DFT results

DFT-HSE06 gives ZrVAl2 intermetallic (space group P4/mmm) a lowest zone-centre optic mode frequency (negative when imaginary) of 112.3 cm^-1.

DFT-r2SCAN predicts that Rb2HfBr4I2 (space group C2/m) (+2.4% [010] uniaxial strain) has a longest I–neighbour distance in the first coordination sphere of 2.868 Å and a mean lateral strain ε_lat of -0.628 %.

AM05 gives NbPdS2 (niobium palladium sulfide) (space group R-3m) a ΔE_f of -0.73 eV per atom.

DFT-PBEsol gives BaFe2Sb2 (barium iron antimonide) (space group I4/mmm) (remark: not the ground state) a magnetic moment of 0.86 Bohr magnetons per atom.

DFT-r2SCAN gives Nb5Cu intermetallic (space group Cmmm) (remark: without LO-TO splitting) a highest Γ-point phonon frequency of 238 cm^-1.

AM05 gives NiAuSn intermetallic (space group I4/mmm) an average DOS within approximately ±0.2 eV of the Fermi level of 0.653 states/eV per atom.

DFT-PBEsol gives GaAl4N5 (space group I-4) (at 2.5 GPa) (remark: without LO-TO splitting) a highest Γ-point phonon frequency of 733 cm^-1.

AM05 predicts that AlBAs2 (space group P-4m2) ((001) plane strained biaxially by -1%) has an average volume per atom of 17.8 Å³/atom.

r2SCAN+rVV10 predicts that W3Te5S (space group Cm) has a lowest zone-centre optic mode frequency (negative when imaginary) of 34.69 cm^-1.

DFT (LDA) gives RbCl (rubidium chloride) (space group R3m) an energy relative to the rock-salt phase of 22.55 meV atom⁻¹.

DFT-HSE06 gives PdZnSb2 (space group P-3m1) an average volume per atom of 21.6 Å³/atom.

PET-OMat-S (machine-learned potential) gives Ta2FeCoNi4 intermetallic (space group Cmmm) a polycrystalline transverse sound velocity of 2.787 km/s and a θ_D from the mean sound velocity of 400.5 K.

DFT-PBEsol predicts that InB3SbAs3 (space group Pm) has a ΔE_f of 0.23 eV per atom.

DFT-r2SCAN gives Ag2Ga2S3Te (space group C2) ((010) plane strained biaxially by +0.75%) an average volume per atom of 23.7 Å³/atom.

DFT-PBEsol gives PdAgO2 (space group C2/m) an incompressibility of 89 GPa.

CAM-B3LYP predicts that In5Sb3S3 (space group Pmm2) has a computed lowest direct band-gap energy E_dir of 2.841 eV.

DFT (LDA) gives Mg2GeO4 (space group P-3m1) an orientationally averaged effective hole mass (harmonic average) of 5.464 m0.

DFT-r2SCAN predicts that Hg4Se2STe (space group Pm) has a ΔE_f of -0.21 eV per atom.

DFT-HSE06 gives Y2Ni2Te (space group P-6m2) a computed bandgap of 0.00 eV.

PET-MAD-S 1.6 (machine-learned potential) gives KSbS2 (space group C2/c) an average volume per atom of 29.8 Å³/atom.

PET-MAD-S 1.6 (machine-learned potential) gives CuScSe2 (space group P3m1) (remark: without LO-TO splitting) a highest Γ-point phonon frequency of 321 cm^-1.

DFT-PBEsol predicts that K2LiF3 (potassium lithium fluoride) (space group C2/c) (remark: doubtful) has an orientationally averaged effective hole mass (harmonic average) of 2.467 m0.

MGGAC predicts that AuRhSe2 (space group R-3m) has a computed lowest direct band-gap energy E_dir of 1.672 eV.

r2SCAN+SOC gives Mo3AlGa2Sb3 (molybdenum aluminum gallium antimonide) (space group Fmm2) ((100) plane strained biaxially by -2.4%) an average DOS within approximately ±0.2 eV of the Fermi level of 0.096 states/eV per atom, a strain energy of 25.12 meV atom⁻¹ and an average of the two in-plane principal stresses (tension taken as positive) of -10.41 GPa.

DFT-HSE06 gives gamma-LiBO2 a computed lowest direct band-gap energy E_dir of 9.277 eV. When LiBO2 (P21/c) is measured, the optical gap is 7.56 eV (vacuum-UV transmission cutoff).

DFT-HSE06 gives Cd2HgZnSe4 (space group Cm) an a-axis lattice constant of 14.17 Å, a lattice parameter b of 4.264 Å, a c of 7.404 Å, a mass density of 6.079 g/cm³, an average distance from each atom to its closest neighbor of 2.567 Å and an angle β between the conventional lattice vectors a and c of 99.87 degrees.

DFT-PBEsol gives ordered Ba2Zn0.5Cd0.5 (space group Cmmm) an average DOS within approximately ±0.4 eV of the Fermi level of 1.005 states/eV per atom.

DFT-PBEsol predicts that La2HfZrO7 (space group Cm) (at 15 GPa) has a lowest zone-centre optic mode frequency (negative when imaginary) of 105.6 cm^-1, a mean clamped-ion dielectric constant of 5.355 and a long-wavelength index of refraction (isotropic average) of 2.314.

DFT-r2SCAN predicts that Zr3Pd2PtZn3In3 (space group Imm2) has an average volume per atom of 17.8 Å³/atom.

DFT-HSE06 predicts that CuCd2AlS4 (copper cadmium aluminum sulfide) (space group I-4) (constrained to the CuHg2AlS4 lattice) has a computed bandgap of 2.20 eV.

PET-OMat-S (machine-learned potential) predicts that BaIrNiCu intermetallic (space group R3m) has a lowest zone-centre optic mode frequency (negative when imaginary) of 50.04 cm^-1.

DFT-r2SCAN predicts that skutterudite IrSb3 ((111) plane strained biaxially by -0.8%) has a lowest zone-centre optic mode frequency (negative when imaginary) of 85.32 cm^-1, a Tr(κ_L)/3 at 300 K of 18.27 W m-1 K-1, a κ_L (⊥ c, 300 K) of 18.39 W m-1 K-1, a c-axis lattice thermal conductivity at 300 K of 18.03 W m-1 K-1 and an orientation-averaged phonon thermal conductivity at 300 K for isotopically pure material of 18.46 W m-1 K-1. In experiments on unstrained IrSb3 (skutterudite, Im-3), the thermal conductivity is 16 W/(m K) (approximate value) and the thermal conductivity is 17.7 W/(m K) (polycrystal, 298 K, hot-pressed).